First-principles data

Compound	Space group	System	Functional	Atomic volume [Å^3/atom]	experiment
NbMo3Ru4	P-6m2	-	DFT-PBEsol	14.6	-
Hf3TiC2N2	P4mm	-	DFT-PBEsol	11.4	-
BaZnAl3	I-4m2	-	r2SCAN-L	22.9	-
magnesium gallium oxide (Mg3Ga2O6)	R3m	-0.8% (0001) biaxial strain	MACE-MPA-0 (machine-learned potential)	11.4	-
beryllium cadmium oxide (BeCdO2)	I-42d	at a pressure of 6 GPa	SOGGA	9.9	-
CdCl2O2Pb2	C2/m	-	DFT (LDA)	20.3	-
AsBiSb2Y4	Cmmm	-1.2% (001) biaxial strain	DFT-r2SCAN	28.5	-
CoCu7 intermetallic	Fmmm	-	DFT-r2SCAN	11.5	-
rock-salt tin selenide	Fm-3m	[111] axis strained uniaxially by -3%	DFT-r2SCAN	26.9	unstrained SnSe (Fm-3m): volume 27.27 Å³/atom (diffraction)
Zn2MgAl2 intermetallic	I4/mmm	-	PET-MAD-S 1.6 (machine-learned potential)	17.5	-
Cs2RbPF6	Fm-3m	-	PET-MAD-S 1.6 (machine-learned potential)	20.1	-
cobalt	Pm-3n	-	DFT-r2SCAN	10.9	Co (Fm-3m): volume 11.13 Å³/atom (diffraction)
Rb3K2AgBi2 intermetallic	R-3m	-	DFT (LDA)	37.3	-
niobium phosphide	Cmcm	-	DFT-PBEsol	14.9	-
Cd3HgS2Se2	R3m	-	r2SCAN+D3(BJ)-ATM	26.9	-
C15 Co2La	-	-	DFT-r2SCAN	16.4	-